Computed values

Formula, Symmetry, Case, Functional, Result, experimental value
tetragonal Pt2Si, -, -, r2SCAN, density ρ 16.02 g/cm^3; average nearest-neighbour interatomic distance 2.512 Å; lattice parameter along the a axis 2.957 Å; cell length c 9.913 Å; average distance from the Pt site to its 12 nearest neighbors 2.809 Å, "density 15.196 g/cm³ (α, ZrH2 type, at 34 at.% Si, X-ray density), a = 3.933, c = 5.91 Å"
Li2VI3F, Immm, -, HSE06, density ρ 4.121 g/cm^3; average nearest-neighbour interatomic distance 2.575 Å; lattice parameter along the a axis 4.079 Å; b-axis lattice constant 5.698 Å; cell length c 16.11 Å; average distance from the Li site to its 7 nearest neighbors 3.319 Å, -
CuRuCo4Ni4, P2/m, -, r2SCAN, density ρ 9.520 g/cm^3; average nearest-neighbour interatomic distance 2.455 Å; lattice parameter along the a axis 4.354 Å; b-axis lattice constant 2.482 Å; cell length c 10.36 Å; cell angle beta (conventional cell) 98.19 deg, -
Ti3RuAl2N2, P3m1, -, r2SCAN, density ρ 5.181 g/cm^3; average nearest-neighbour interatomic distance 2.242 Å; lattice parameter along the a axis 3.029 Å; cell length c 13.18 Å; average distance from the Ru site to its 3 nearest neighbors 2.040 Å, -
LiZr3, Pmmn, -, r2SCAN, density ρ 5.416 g/cm^3; average nearest-neighbour interatomic distance 2.979 Å; lattice parameter along the a axis 5.109 Å; b-axis lattice constant 6.177 Å; cell length c 5.452 Å; average distance from the Li site to its 12 nearest neighbors 3.126 Å, -
Cu2Ga2SO3, Cm, -, r2SCAN, density ρ 5.885 g/cm^3; average nearest-neighbour interatomic distance 1.954 Å; lattice parameter along the a axis 11.70 Å; b-axis lattice constant 3.144 Å; cell length c 5.319 Å; cell angle beta (conventional cell) 91.42 deg, -
IrPt, I41/amd, -, r2SCAN, density ρ 21.86 g/cm^3; average nearest-neighbour interatomic distance 2.748 Å; lattice parameter along the a axis 3.886 Å; cell length c 7.790 Å; average distance from the Pt site to its 12 nearest neighbors 2.750 Å, -
NaTl4Br3I2, C2/m, -, r2SCAN, density ρ 5.819 g/cm^3; average nearest-neighbour interatomic distance 3.156 Å; lattice parameter along the a axis 16.86 Å; b-axis lattice constant 4.645 Å; cell length c 11.84 Å; cell angle beta (conventional cell) 124.8 deg, -
Ni2In-type CaH2, -, relaxed from Cmcm, r2SCAN, density ρ 2.090 g/cm^3; average nearest-neighbour interatomic distance 2.322 Å; lattice parameter along the a axis 3.806 Å; cell length c 5.333 Å; min. NN distance for Ca 2.197 Å, "CaH2 (orthorhombic, Pnma): density 1.9 g/cm³ (calculated from unit cell)"
La2Ag4ZnIn3, Amm2, -, PBEsol, density ρ 8.098 g/cm^3; average nearest-neighbour interatomic distance 2.767 Å; lattice parameter along the a axis 6.575 Å; b-axis lattice constant 6.686 Å; cell length c 10.44 Å; mean nearest-neighbour (NN) distance of zinc for a coordination number of 5 2.553 Å, -
Sc2YN3, Cmcm, -, r2SCAN, density ρ 4.873 g/cm^3; average nearest-neighbour interatomic distance 2.244 Å; lattice parameter along the a axis 4.659 Å; b-axis lattice constant 13.87 Å; cell length c 4.658 Å; average distance from the Y site to its 6 nearest neighbors 2.353 Å, -
Ba3P2, P-3m1, -, PBEsol, density ρ 4.631 g/cm^3; average nearest-neighbour interatomic distance 3.224 Å; lattice parameter along the a axis 5.401 Å; average distance from the Ba site to its first coordination shell 3.299 Å, -
CaPbZr2O6, Imm2, -, HSE06, density ρ 6.448 g/cm^3; average nearest-neighbour interatomic distance 2.162 Å; lattice parameter along the a axis 5.808 Å; b-axis lattice constant 8.086 Å; cell length c 5.766 Å; mean nearest-neighbour (NN) distance of zirconium for a coordination number of 6 2.096 Å, -
B5N2P2As, Imm2, -, r2SCAN, density ρ 3.811 g/cm^3; average nearest-neighbour interatomic distance 1.813 Å; lattice parameter along the a axis 3.003 Å; b-axis lattice constant 3.012 Å; cell length c 21.09 Å; average distance from the B site to its first coordination shell 1.818 Å, -
TiAgGa, P4/nmm, -, r2SCAN, density ρ 7.612 g/cm^3; average nearest-neighbour interatomic distance 2.788 Å; lattice parameter along the a axis 2.880 Å; cell length c 11.86 Å; average distance from the Ti site to its 9 nearest neighbors 2.841 Å, -
ZnSn4SeTe4, I4mm, -, r2SCAN, density ρ 6.279 g/cm^3; average nearest-neighbour interatomic distance 2.921 Å; lattice parameter along the a axis 4.412 Å; cell length c 30.69 Å; average distance from the Zn site to its 6 nearest neighbors 3.017 Å, -